DFT results

[DFT-HSE06] CrGe (chromium monogermanide) in P6/mmm, (10-10) surface, 18.6 Å film: theoretical E_g = 0.00 eV
[DFT-HSE06] PbGe4SeSTe3 in Cm (remark: doubtful: it includes the strain energy of another functional's geometry): mixing enthalpy with respect to Cm PbGe4S2Te3 and Cm PbGe4Se2Te3 = 1.422 meV/atom
[DFT-HSE06] CoTeO3 (cobalt(II) tellurite) in Pnma, (001) surface, 7.9 Å film (remark: not the ground state): mean nearest-neighbour distance = 1.908 Å, z_max − z_min of the slab's atomic positions = 7.259 Å, minimum nearest-neighbour distance = 1.885 Å
[DFT-PBEsol] InAuSb2 in P3m1: atomic volume = 30.9 Å³/atom
[r2SCAN+D3(BJ)-ATM+SOC] HfNbZn2 in P4/mmm, point defect V_Zn^{0}, 32-atom cell, from the pure elements: E_form = 2.45 eV
[DFT-HSE06] Ta2Fe3Ga in P63/mmc, (10-10) surface, 8.3 Å film: electronic density of states near the Fermi level (within about 0.2 eV) = 0.459 states/eV per atom, spin polarization near the Fermi level = 11.01 %, maximum site-projected spin moment = 3.238 Bohr magnetons
[DFT-PBEsol] SrPtIn in P213: atomic volume = 28.3 Å³/atom
[DFT-PBEsol] YScNi2Zn in Imm2, (100) surface, 10.3 Å film: work function = 3.71 eV
[LAK] ZrCrB in P4/nmm, point defect B_i^{0}, 24-atom cell: electronic density of states near the Fermi level (within about 0.4 eV) = 0.429 states/eV per atom
[HSE03] ordered Ga0.6Al0.4As in I-4m2, (100) surface, 4.0 Å film: ionization energy = 5.75 eV
[DFT-HSE06] Pt3Pd13 in Amm2, point defect V_Pd^{0} (site 4 of 7), 32-atom cell: electronic density of states near the Fermi level (within about 0.4 eV) = 1.217 states/eV per atom
[PBEsol+DMFT] L21 NbCo2Al, point defect Cd_Co, 25% Cd: largest lasting magnetic moment of any d shell in the paramagnetic regime = 0.743 Bohr magnetons, maximum instantaneous local moment of a d shell = 1.739 Bohr magnetons
[DFT-PBEsol] Pr2O2Te in I4/mmm, (101) surface, 7.6 Å film: magnetic moment per atom = 0.80 μB per atom
[DFT-r2SCAN] La2Ni3Si2 in C2/m, (001) surface, 17.8 Å film: surface energy γ = 1.42 J/m2
[vdW-DF-cx] SrMg2As2 in P-3m1, (11-20) surface, 17.6 Å film: ionization energy = 4.05 eV
[DFT-PBEsol] Y8Ru in P-62m, point defect V_Y^{0} (14-fold site), 27-atom cell: electronic density of states near the Fermi level (within about 0.4 eV) = 1.271 states/eV per atom
[PET-OMat-S (machine-learned potential)] MgRuCoSi in F-43m, (110) surface, 12.3 Å film: surface energy γ = 1.52 J/m2
[DFT-PBEsol] CuPt-ordered InP0.5As0.5 in R3m, point defect Ga_In (next to 3 As and 1 P), 1 in 14: substitution energy = -0.29 eV
[DFT-r2SCAN] PbAl2O4 (lead aluminate) in Ama2: atomic volume = 14.2 Å³/atom; vs expt.: volume = 14.14 Å³/atom (diffraction)
[BLYP] Rh5Pt2 in I4/mmm, (100) surface, 4.0 Å film (remark: doubtful: it includes the strain energy of another functional's geometry): surface energy γ = 1.69 J/m2
[HSEsol] ordered WS1.5Se0.5 in P21/m, 2D form, 2 layers: theoretical E_g^dir = 2.206 eV
[DFT-HSE06] In2CrTeO8 in Cmmm: maximum site-projected spin moment = 1.873 Bohr magnetons
[MACE-MPA-0 (machine-learned potential)] Ti2SiO6 in Cc: mixing enthalpy with respect to C2/c SiO2 and C2/c TiO2 = 18.58 meV/atom
[DFT-r2SCAN] open-framework Si (Si24) in Cmcm, Ag substituting for Si (site 1 of 3), 2.78% Ag: cell parameter a = 3.803 Å, unit-cell parameter b = 10.76 Å, c-axis lattice parameter = 12.77 Å, ⟨d⟩ from the doped site to its 4 NNs = 2.488 Å, relative change in volume per atom = 0.469 %
[rVV10] ordered Hf0.75Zr0.25Se1.5Te0.5 in Cm, 2D form, 2 layers: energy of cleavage = 0.40 J/m2
[DFT-HSE06] Mg3YCu8 in Cm, point defect Mg_Cu^{0} (site 4 of 4), 36-atom cell: electronic density of states near the Fermi level (within about 0.4 eV) = 0.385 states/eV per atom
[DFT-HSE06] ordered Rb1.5K0.5ZnSn in Pm, point defect Sr_Rb (site 3 of 3), 1 in 12 (remark: doubtful: it includes the strain energy of another functional's geometry): substitution energy = 0.09 eV
[optB88-vdW] ordered ZnTe0.25S0.75 in P-43m: atomic volume = 22.5 Å³/atom
[DFT-r2SCAN] Ba2Ag3In4Ga in C222, point defect Mg_In (site 3 of 3), 1 in 12: cell parameter a = 6.822 Å, unit-cell parameter b = 6.763 Å, c-axis lattice parameter = 11.59 Å, ⟨d⟩ from the doped site to its 5 NNs = 2.789 Å, relative change in volume per atom = -0.070 %
[optB88-vdW] La8PtAs3Te4 in R-3m, neutral Te vacancy (site 2 of 2), 32-atom cell: electronic density of states near the Fermi level (within about 0.4 eV) = 0.673 states/eV per atom
[r2SCAN+D3(BJ)-ATM] zircon scandium orthovanadate, (110) surface, 4.8 Å film: theoretical E_g = 3.23 eV; vs expt.: bulk ScVO4 (I41/amd): optical gap = 3.49 eV (77 K, lowest band of the luminescence excitation spectrum)
[TPSS] Cs2HfBr2Cl3I in Fmm2 (remark: doubtful): CBM effective mass = 1.58 m_e